First-principles data

Formula  Symmetry  System  Functional  Calculated energy band gap [eV]  lab value
BaGa2S2Se2  Cccm  -  PBEsol0  3.87  -
LiBSiS4  I-4  -  DD-RSH-CAM  4.60  -
InAlP$_{2}$  No. 25  -  DD-RSH-CAM  2.19  Al0.5In0.5P (alloy, F-43m): smallest direct gap = 2.69 eV (film, 5 K)
LaY$_{3}$Pd$_{4}$O$_{10}$  No. 6  +1.2% biaxial strain in the (001) plane  PBE0  3.59  -
Sr$_{2}$CaPt$_{3}$Si$_{6}$  No. 12  -  AM05  0.00  -
Na$_{2}$HgSiS$_{4}$  No. 121  -4.5% uniaxial strain along [110]  SCAN  1.57  -
Pb$_{2}$MgSe$_{3}$  No. 164  -  LDA  0.15  -
HfGeO4  I-4m2  -  HSE  4.77  -
Hf$_{5}$Ta  No. 189  -  HSE  0.00  -
CdZnS$_{2}$  No. 156  +2% biaxial strain in the (0001) plane  HSE  2.33  -
Cu2ZnSiSe2Te2  Fmm2  +1% uniaxial strain along [001]  HSE  1.04  -
RbGeSbBr6  P312  +2% uniaxial strain along [0001]  DD-PBE0  4.23  -
RbBaSrO6I  R3  -  GGA-PBEsol  2.33  -
CdHg2In3Sb3S3  Cm  -  r2SCAN+rVV10  0.00  -
Au$_{3}$Ag  No. 25  -  HISS  0.00  -
CuAu-ordered GaAlN$_{2}$  -  +1.12% shear strain between [100] and [001]  GGA-PBEsol  2.79  -